Computed values

Heusler Zr2TiAl | DFT-r2SCAN | lattice constant a: 6.857 Å [experiment: a = 6.842 Å]